crystal	space group	case	theory	remark	electron affinity (EA) [eV]	expt.
MgMnF$_4$	C2/c	(001) facet, 7.3 Å film	r²SCAN	-	2.85	-
ordered Li$_2$S$_{0.5}$Se$_{0.5}$	P4/mmm	(101) facet, 16.7 Å film	LDA	-	1.71	-
Ba2SeTe	R-3m	(11-20) surface, 14.3 Å film	HSE06	-	2.13	-
ordered AlP$_{0.5}$Sb$_{0.5}$	I$\bar{4}$2d	(110) facet, 4.1 Å film	HSE06	-	3.51	-
ScI$_3$	-	lutetium replacing scandium in a sheet, 1 in 8	r²SCAN	-	4.05	-
Cd$_2$P$_3$I	C2/c	(010) facet, 9.3 Å film	HSEsol	-	4.06	-
CBiO$_3$	R$\bar{3}$m	two-dimensional (2D) nanosheet, 2 layers	TASK	-	2.09	-
sigma-Ni2P2O7	P21/c	(010) surface, 9.8 Å film	HSE06	not the ground state	3.82	-
(11-20) RbLi2YCl6 surface	R-3, rhombohedral	13.0 Å thick layer	r²SCAN+rVV10	-	2.44	-
ceria (CeO2)	Fm-3m	(111) surface, 12.5 Å film	GGA-PBEsol	-	4.37	CeO2 (Fm-3m): electron affinity = 4 eV (from conduction band minimum versus vacuum)
Ba$_2$HfOS$_3$	Immm	(010) facet, 5.0 Å film	HSE06	-	1.67	-
MgSiPAs	Cc	(010) facet, 12.4 Å film	mTASK	-	3.76	-
zinc-blende InP	-	(110) facet, 10.4 Å film	r²SCAN	-	4.01	electron affinity = 4.4 eV ((110) face, derived from the photoelectric threshold)
YInV$_2$O$_8$	I$\bar{4}$m2	(100) facet, 3.5 Å film	r²SCAN	-	4.83	-
Hf$_2$SnSe$_6$	C2/m	two-dimensional (2D) nanosheet, 2 layers	r²SCAN	-	5.41	-
SrZnO$_2$	Pnma	(100) facet, 11.6 Å film	GGA-PBEsol	doubtful: the cells may differ in a second way, such as a distortion that only some of them made, so their differences needn't come from the stated change	3.99	-
AgInZrTe$_3$	P2$_1$/m	(010) facet, 4.1 Å film	HISS	-	4.11	-
TiMnO$_4$	P2/c	(001) facet, 7.3 Å film	r²SCAN+rVV10	not the ground state	6.01	-
AgP$_2$VS$_6$	-	zinc replacing phosphorus in a sheet, 1 in 4	GGA-PBEsol	not the ground state; doubtful	5.63	-
Al3BN2P2	P3m1	(11-20) surface, 4.9 Å film	HSE12s	doubtful: this k-mesh is coarse for a metal	3.62	-
Sn$_2$TeSe$_6$	C2/m	two-dimensional (2D) nanosheet, 2 layers	HSE06+D3	-	4.91	-
CuInS$_2$	R3m	(11$\bar{2}$0) facet, 9.7 Å film	HSE06	-	4.28	CuInS2 (chalcopyrite, I-42d): electron affinity = 4.04 eV
BaCaCdPAs	Cmc2$_1$	(100) facet, 8.7 Å film	HSEsol	-	2.74	-
PtTeCl$_2$	-	neutral tellurium vacancy defect in a sheet, 32-atom cell	SOGGA	doubtful	5.03	-